{"formula": "SrAuAs", "sg": "P6̄m2", "case": "biaxially strained by +2.4% in the (0001) plane", "xc": "HSE06", "mean density of states in a window of roughly ±0.2 eV centred on EF [states/eV per atom]": 0.030}
{"formula": "CaZnSi", "sg": "P6₃/mmc", "case": "biaxially strained by -1.5% in the (0001) plane", "xc": "HSE06", "mean density of states in a window of roughly ±0.2 eV centred on EF [states/eV per atom]": 0.130}
{"formula": "Co₂PdNi₆", "sg": "C2/m", "xc": "r²SCAN", "mean density of states in a window of roughly ±0.2 eV centred on EF [states/eV per atom]": 1.010, "spin polarisation near the Fermi level [%]": -74.73, "maximum spin magnetic moment on a single atom [μ_B]": 2.024}
{"formula": "Au₃AsO₆", "sg": "Cmmm", "xc": "r²SCAN", "mean density of states in a window of roughly ±0.2 eV centred on EF [states/eV per atom]": 0.453}
{"formula": "CoNiAl₃", "sg": "Imm2", "case": "biaxially strained by -1% in the (100) plane", "xc": "LDA", "mean density of states in a window of roughly ±0.2 eV centred on EF [states/eV per atom]": 0.607}
{"formula": "MoPd₇", "sg": "I4/mmm", "xc": "rev-vdW-DF2", "mean density of states in a window of roughly ±0.2 eV centred on EF [states/eV per atom]": 0.930}
{"formula": "Ni₂PtAl₃", "sg": "P3m1", "case": "biaxially strained by -0.5% in the (101̄0) plane", "xc": "r²SCAN", "mean density of states in a window of roughly ±0.2 eV centred on EF [states/eV per atom]": 0.459, "strain-induced change in total energy [meV per atom]": 0.539, "average in-plane stress (tensile positive) [GPa]": -1.310}
{"formula": "UPt₅Al₂", "sg": "I4/mmm", "xc": "GGA-PBEsol", "mean density of states in a window of roughly ±0.2 eV centred on EF [states/eV per atom]": 1.004, "spin polarisation near the Fermi level [%]": 73.09, "maximum spin magnetic moment on a single atom [μ_B]": 1.725}
{"formula": "CrPt₄Zn", "sg": "P4/mmm", "xc": "LDA", "remark": "not the ground state", "mean density of states in a window of roughly ±0.2 eV centred on EF [states/eV per atom]": 0.738, "spin polarisation near the Fermi level [%]": 2.82, "maximum spin magnetic moment on a single atom [μ_B]": 0.119}
{"formula": "CuBiSb", "sg": "I4mm", "xc": "TASK", "remark": "doubtful", "mean density of states in a window of roughly ±0.2 eV centred on EF [states/eV per atom]": 0.334, "Fermi velocity averaged over the Fermi surface [10⁵ m/s]": 12.34}
{"formula": "Au₂SnSb", "sg": "P4/mmm", "xc": "MS-PBEl", "mean density of states in a window of roughly ±0.2 eV centred on EF [states/eV per atom]": 0.430, "Fermi velocity averaged over the Fermi surface [10⁵ m/s]": 11.81}
{"formula": "UIrAl", "sg": "P6̄2m", "xc": "PBEsol+SOC", "mean density of states in a window of roughly ±0.2 eV centred on EF [states/eV per atom]": 1.647, "maximum spin magnetic moment on a single atom [μ_B]": 1.213, "maximum absolute site-resolved orbital moment m_orb [μ_B]": 1.442, "lab value": "ordered moment = 0.93 μB (for U, neutron diffraction)"}
{"formula": "RuPt₄NiSi₄", "sg": "Amm2", "case": "+1% axial strain in the [100] direction", "xc": "HSE06", "mean density of states in a window of roughly ±0.2 eV centred on EF [states/eV per atom]": 0.352}
{"formula": "BaMgAg₅P₂", "sg": "P4/mmm", "xc": "LDA", "remark": "doubtful", "mean density of states in a window of roughly ±0.2 eV centred on EF [states/eV per atom]": 0.288}
{"formula": "Sc₂Pd₂Pb", "sg": "P4/mbm", "xc": "HSE03", "remark": "doubtful", "mean density of states in a window of roughly ±0.2 eV centred on EF [states/eV per atom]": 0.402}
{"formula": "MoPt₂", "sg": "Immm", "case": "biaxially strained by -2% in the (010) plane", "xc": "r²SCAN", "mean density of states in a window of roughly ±0.2 eV centred on EF [states/eV per atom]": 0.583, "Fermi velocity averaged over the Fermi surface [10⁵ m/s]": 5.690, "strain-induced change in total energy [meV per atom]": 17.37, "average in-plane stress (tensile positive) [GPa]": -9.752}
{"formula": "Ga₂SSe₂", "sg": "Immm", "xc": "WC", "mean density of states in a window of roughly ±0.2 eV centred on EF [states/eV per atom]": 0.386}
{"formula": "Ta₂Mo₂AgCu₃", "sg": "P4mm", "xc": "LDA", "mean density of states in a window of roughly ±0.2 eV centred on EF [states/eV per atom]": 0.823}
{"formula": "CoPt₂Cu₃", "sg": "Pmmm", "case": "+1.5% (001) biaxial strain, out-of-plane dimension fixed", "xc": "GGA-PBEsol", "mean density of states in a window of roughly ±0.2 eV centred on EF [states/eV per atom]": 0.740, "spin polarisation near the Fermi level [%]": -48.94, "maximum spin magnetic moment on a single atom [μ_B]": 1.899, "local orbital moment on the most magnetic species [μ_B]": 0.027, "strain-induced change in total energy [meV per atom]": 7.742, "average in-plane stress (tensile positive) [GPa]": 6.599}
{"formula": "Ta3Os", "sg": "Pm-3n", "xc": "r²SCAN", "mean density of states in a window of roughly ±0.2 eV centred on EF [states/eV per atom]": 0.561}
{"formula": "titanium(III) chloride", "case": "free-standing 2D crystal, uniaxial Δa/a0 = +4% at fixed transverse dimensions, with a the shortest lattice vector", "xc": "WC", "mean density of states in a window of roughly ±0.2 eV centred on EF [states/eV per atom]": 0.946, "spin polarisation near the Fermi level [%]": 100, "maximum spin magnetic moment on a single atom [μ_B]": 0.792}
{"formula": "Ni3AgCuGa3", "sg": "Pmm2", "case": "+1.5% biaxial strain in the (100) plane, other dimensions held", "xc": "GGA-PBEsol", "mean density of states in a window of roughly ±0.2 eV centred on EF [states/eV per atom]": 0.499, "strain-induced change in total energy [meV per atom]": 5.348, "average in-plane stress (tensile positive) [GPa]": 4.417}
{"formula": "L12 FePd3", "sg": "Pm-3m", "case": "at 7.5 GPa", "xc": "HSEsol", "mean density of states in a window of roughly ±0.2 eV centred on EF [states/eV per atom]": 0.309, "spin polarisation near the Fermi level [%]": -51.23, "maximum spin magnetic moment on a single atom [μ_B]": 3.787, "lab value": "FePd3 (Pm-3m) at ambient pressure: ordered moment = 3 μB (for Fe, atomically ordered, neutron diffraction)"}
{"formula": "Ta₃VRh₂", "sg": "Fmm2", "xc": "r²SCAN", "mean density of states in a window of roughly ±0.2 eV centred on EF [states/eV per atom]": 0.800}